According to revTPSS, Cd2SSe (P-4m2, tetragonal) (-1.6% (001) biaxial strain) has an atomic volume of 27.1 A^3/atom.

At the GGA-PBEsol level, rock-salt NaCl (Fm-3m, cubic) shows an atomic volume of 21.9 A^3/atom. Experimentally, NaCl (Fm-3m) has a volume of 22.43 Å³/atom (298 K, diffraction).

At the revTPSS level, half-Heusler TiCoSb shows an atomic volume of 16.4 A^3/atom.

According to GGA-PBE, SrCa2NSb (P4/mmm) has an atomic volume of 24.8 A^3/atom.

According to GGA-PBE, Li2O (Fm-3m) has an atomic volume of 8.2 A^3/atom. Experiment gives Li2O (Fm-3m) a volume of 8.23 Å³/atom (diffraction).

At the DFT-LDA level, half-Heusler VFeSb shows an atomic volume of 15.2 A^3/atom.

According to PET-OMAD-S (machine-learned potential), rhombohedral NaN3 (+0.8% (0001) biaxial strain) has an atomic volume of 14.8 A^3/atom.

At the GGA-PBE level, BaMgS2 (P4/mmm, tetragonal) shows an atomic volume of 27.2 A^3/atom.

According to DFT-LDA, Ba (Im-3m) (at 3 GPa) has an atomic volume of 42.4 A^3/atom. As measured, Ba (Im-3m) at ambient pressure has a volume of 62.50 Å³/atom (5 K, diffraction).

At the GGA-PBEsol level, B2 OsAl shows an atomic volume of 13.4 A^3/atom.

According to vdW-DF-C09, Mg2AgAu (P4/mmm, tetragonal) has an atomic volume of 17.6 A^3/atom.

At the GGA-PBEsol level, hcp Hf (P63/mmc, hexagonal) (+2% (0001) biaxial strain) shows an atomic volume of 22.2 A^3/atom. In the lab, unstrained Hf (P63/mmc) shows a volume of 22.35 Å³/atom (diffraction).

At the LAK level, rock-salt LiCl (Fm-3m) shows an atomic volume of 16.4 A^3/atom. When it is measured, the volume is 17.00 Å³/atom (diffraction).

According to DFT-LDA, face-centered cubic Ag (external pressure of 9 GPa) has an atomic volume of 15.2 A^3/atom. As measured, Ag (Fm-3m) at ambient pressure has a volume of 16.87 Å³/atom (diffraction).

At the optB88-vdW level, InAl2N3 (I-4m2, tetragonal) (-3% (001) biaxial strain) shows an atomic volume of 11.8 A^3/atom.

According to GGA-PBEsol, TiAl (P-6m2) (3 + 3 superlattice) has an atomic volume of 16.4 A^3/atom.